We ran MACE-MPA-0 (machine-learned potential) on intermetallic CoAu<sub>2</sub>AgSn<sub>4</sub> (P2/m) (ε_[010] = -1%, uniaxial) and found that its cell volume per atom is 22 Å3/atom.
We ran rigid-ion Morse (force field) on GeSiO<sub>4</sub> (C2) ((001) biaxial strain, ε = +3%) (remark: doubtful) and found that its cell volume per atom is 19 Å3/atom.
We ran GGA-PBEsol on the cadmium mercury telluride CdHgTe<sub>2</sub> (R3m) (ε_[0001] = +4.5%, uniaxial) and found that its cell volume per atom is 35 Å3/atom.
We ran GGA-PBE on the europium palladium ruthenium arsenide EuPdRuAs<sub>2</sub> (P4/nmm) and found that its ΔH<sub>f</sub> is -0.7 eV/atom.
When CsCl-type AlFe (uniaxial strain ∥ [001]: +2%, transverse dimensions constant) is calculated with EAM (force field) (remark: without LO-TO splitting), the maximum zone-center phonon frequency (no LO-TO splitting) is 253 cm^-1.
We ran GGA-PBE on intermetallic Cu<sub>3</sub>Zn<sub>2</sub> (R-3m) (same cell size and shape as Ag<sub>3</sub>Zn<sub>2</sub>) (remark: doubtful) and found that its near-Fermi-level density of states (DOS, window half-width ≈ 0.2 eV) is 0.346 states/eV per atom.
When KPd2O3 (R-3m) (-1% biaxial strain in the (0001) plane) is calculated with GGA-PBE, the unit-cell edge length a is 6.167 angstrom, the c lattice constant is 18.68 angstrom, the ρ is 4.858 g/cc, the nearest-neighbor distance averaged over all atoms is 2.159 angstrom, the shortest K nearest-neighbour distance is 2.690 angstrom and the longest K–neighbour distance in the first coordination sphere is 2.800 angstrom. Measurements on unstrained KPd2O3 (R-3m) find a = 6.073, c = 18.777 Å (powder X-ray diffraction).
When 8H-ZnS (ε_[0001] = +1.5%, uniaxial) is calculated with r²SCAN, the minimum optical phonon frequency ω<sub>min</sub> at the Γ point (imaginary modes negative) is 33.77 cm^-1, the mean high-frequency relative permittivity is 5.428 and the direction-averaged n(0) is 2.330. In experiments on unstrained ZnS (phase not stated), the refractive index is 2.3 (visible spectrum). In experiments on unstrained ZnS (sphalerite, F-43m), the electronic permittivity is 5.2.